DFT results

Formula; Symmetry; Theory; Remark; E_form [eV atom⁻¹]; experiment
La3Si2; P4/mbm; revTPSS; -; -0.70; -
Ba2GdNbO6; I4/m; HSE06+D3; -; -3.26; -
Ru2Si3; Pbcn; PBE+D3; -; -0.70; -
ZnSO4·7H2O; P212121; r2SCAN; -; -1.18; formation enthalpy = -3077 kJ/mol for ZnSO4(H2O)7, or -1.181 eV/atom (orthorhombic)
PbFeO(BO3); Pnma; optB88-vdW; -; -1.85; -
Cd4As2I3; Pa-3; r2SCAN+D4; -; -0.46; -
BaYb2CuO5; Pnma; revPBE; -; -2.18; -
gamma-nickel orthosilicate; -; HSE06+D3; D3 may have made this false; -2.13; formation enthalpy = -1390 kJ/mol (powder, 298.15 K)
BaNd2ZnO5; I4/mcm; RPBE; -; -2.56; -
B2 ScAg; -; PBE; -; -0.29; formation enthalpy = -52.5 kJ/mol
rhodochrosite (manganese carbonate); -; PBE+U; -; -1.96; formation enthalpy = -892.9 kJ/mol (rhodochrosite, 298.15 K)
HoVO4; I41/amd; B3LYP; -; -3.35; -